According to PBE, cubic Mn3Ni20P6 in Fm-3m has a volume of 11.6 Å³/atom.
According to r2SCAN+rVV10, SrBiO2Cl in Cmcm has a volume of 19.5 Å³/atom.
According to PBEsol, SiS2 in C2 has a volume of 25.6 Å³/atom. Experimentally, SiS2 (I-42d) has a volume of 21.34 Å³/atom (diffraction).
At the PBEsol level, hexagonal Ge3Si in P63mc shows a volume of 22.1 Å³/atom.
At the LDA level, MgCdZn2S4 in P3m1 shows a volume of 21.0 Å³/atom.
At the PBEsol level, tetragonal N2ScY in P4/mmm (-4.5% uniaxial deformation along [100]) shows a volume of 12.5 Å³/atom.
According to PET-OMAD-S (machine-learned potential), rhombohedral BGaP2 in R3m ((0001) in-plane biaxial strain of -2%) has a volume of 15.1 Å³/atom.
At the PBE+D3(BJ) level, trigonal GeSe4Sn in P-3m1 shows a volume of 23.7 Å³/atom.
At the SevenNet-l3i5 (machine-learned potential) level, ilmenite-type manganese metagermanate (external pressure of 20 GPa) shows a volume of 9.9 Å³/atom. In the lab, MnGeO3 (Pbca) at ambient pressure shows a volume of 12.20 Å³/atom (diffraction).
At the PET-MAD-S 1.6 (machine-learned potential) level, V in Im-3m shows a volume of 13.5 Å³/atom. In experiments on it, the volume is 13.73 Å³/atom (diffraction).
According to PBEsol, orthorhombic GaLiS4V in Imma ((100) in-plane biaxial strain of +2%) has a volume of 18.3 Å³/atom.
At the PBE+D3(BJ) level, trigonal Nb4Se5Te3 in P3m1 shows a volume of 22.7 Å³/atom.
At the BLYP level, SrInAl2As in P3m1 shows a volume of 28.3 Å³/atom.
According to r2SCAN, MgSn2CdS4 in Cmmm (at 8 GPa) has a volume of 19.7 Å³/atom.
According to PET-OMat-S (machine-learned potential), FeSi-type ruthenium monosilicide has a volume of 13.3 Å³/atom.
At the PBE level, rhombohedral S3Sn2Te in R-3m shows a volume of 27.2 Å³/atom.
At the rev-vdW-DF2 level, monoclinic Ge2SSe3Sn2 in Pm ((001) in-plane biaxial strain of -2%) shows a volume of 24.2 Å³/atom.
According to PBEsol, TiHf2TaSi4 in Pmmm has a volume of 15.9 Å³/atom.
According to MACE-MPA-0 (machine-learned potential), monoclinic Co4NbSi4Zr in C2/m has a volume of 13.0 Å³/atom.
At the GFN1-xTB (tight binding) level, monoclinic Mo4S5Se3 in Pm ((001) in-plane biaxial strain of -2.4%) (remark: doubtful: it relaxed to a cell whose proportions differ from the given one's by over 8%) shows a volume of 18.0 Å³/atom.
According to PBEsol, tetragonal HfN2Zr in P4/nmm ((110) in-plane biaxial strain of -3.6%) has a volume of 10.9 Å³/atom.
At the PET-OMAD-S (machine-learned potential) level, orthorhombic MoRe in Cmm2 shows a volume of 15.0 Å³/atom.
According to PBEsol, trigonal CMoNNb in P3m1 (+3% uniaxial deformation along [1-100]) has a volume of 10.6 Å³/atom.
According to PBE, orthorhombic AsGa4P2Sb in Pmm2 ((100) in-plane biaxial strain of +2%) has a volume of 24.4 Å³/atom.